Formula  Space group  System  experimental value  Functional  Remark  Result
InGaN2  P3m1  -  In0.5Ga0.5N (alloy, wurtzite, P63mc): band gap = 1.75 eV (film, 295 K, optical absorption)  HSE03  -  calculated smallest direct gap 1.339 eV
Sc₅Co₄Si₆  Immm  -  -  GGA-PBE  -  volume 15.3 Å³/atom
rock-salt TaN  -  -  TaN (P6/mmm): volume = 11.28 Å³/atom (diffraction)  PET-OMat-S (machine-learned potential)  -  volume 10.8 Å³/atom
PbSrZr₂O₆  Cm  -  -  MACE-MPA-0 (machine-learned potential)  -  lowest optical phonon at the zone centre (negative if imaginary) 32.07 cm⁻¹
CoPt3Si8  Cmmm  -  -  MACE-MPA-0 (machine-learned potential)  -  volume 15.5 Å³/atom
Rb₂Au₂Ti₂PN₃  Fmm2  -  -  PW91  -  hole mass (harmonic mean over directions) 0.649 m_e
MnRh3B2C2  P-6m2  -1.2% uniaxial strain along [0001]  -  r²SCAN  -  density of states within about 0.2 eV of the Fermi level 0.263 states/eV per atom
HfMoN₂  P3̄m1  -  -  SevenNet-l3i5 (machine-learned potential)  -  formation energy -0.89 eV/atom
GaAl₆P₇  Cm  -3% isotropic strain within the (010) plane  -  r²SCAN  -  volume 19.7 Å³/atom
In₄GaAlN₆  Cm  +2% strain applied along the [001] axis  -  GGA-PBE  -  calculated smallest direct gap 0.347 eV
Ti₂SiGe  P2/m  -  -  GGA-PBEsol  -  density of states within about 0.2 eV of the Fermi level 0.571 states/eV per atom; mean Fermi velocity 3.555 10⁵ m/s
Mo₇Co  Cmmm  -  -  GGA-PBEsol  -  density 10.24 g/cm³; mean distance to the nearest neighbour 2.656 Å; lattice constant a 6.203 Å; lattice constant b 8.730 Å; lattice constant c 4.374 Å; mean distance from the Mo site to its 8 nearest neighbours 2.679 Å
Ta  Im3̄m  -  volume = 18.06 Å³/atom (diffraction)  GGA-PBEsol  -  volume 17.7 Å³/atom
SnBiSbTe4  -  sheet, +1% uniaxial strain in its plane, at right angles to a shortest lattice vector  -  HSE06@PBE  -  calculated smallest direct gap 1.034 eV
HfTi₂TaSi₄  Pmmm  -  -  MACE-MPA-0 (machine-learned potential)  -  volume 15.6 Å³/atom
As₂Te₃  -  isolated sheet, εxx = +1.5%, other strain components zero, x ∥ shortest lattice vector  -  GGA-PBEsol  -  energy relative to the unstrained cell 1.277 meV/atom; uniaxial stress, positive in tension 0.755 N/m
NbWMoC₃  P6̄m2  P6̄m2-ordered, unlike-pair fraction 14%  -  LDA  doubtful: it includes the strain energy of another functional's geometry  energy relative to the P3m1 order 2.982 meV/atom
TaNbC₂  R3̄m  -  -  GGA-PBEsol  -  lattice constant a 3.142 Å; lattice constant c 15.40 Å; density 11.27 g/cm³; mean distance to the nearest neighbour 2.218 Å
GeSnSe₄  -  isolated sheet  -  r²SCAN  -  ionization energy 6.13 eV
Ca4ZnO5  I4/mmm  +1.6% uniaxial strain along [001]  -  GGA-PBE  -  lattice constant a 3.371 Å; lattice constant c 23.86 Å; density 3.744 g/cm³; mean distance to the nearest neighbour 2.287 Å; shortest distance from Zn to its first shell of neighbours 2.214 Å; longest distance from Zn to its first shell of neighbours 2.384 Å
Ga5AlSb6  P3m1  +0.75% biaxial strain in the (11-20) plane  -  PBEsol+D3(BJ)  -  calculated band gap 0.00 eV
Sb₄S₃Se₃  -  isolated sheet  -  GGA-PBE  -  calculated band gap 0.49 eV
TiRuNiIr  P4mm  with the lattice vectors of TiRuNiAl  -  LAK  -  density of states within about 0.2 eV of the Fermi level 0.773 states/eV per atom; mean Fermi velocity 2.708 10⁵ m/s
Ga3Al3As5Sb  P3m1  -  -  PET-OMat-S (machine-learned potential)  -  formation energy -0.36 eV/atom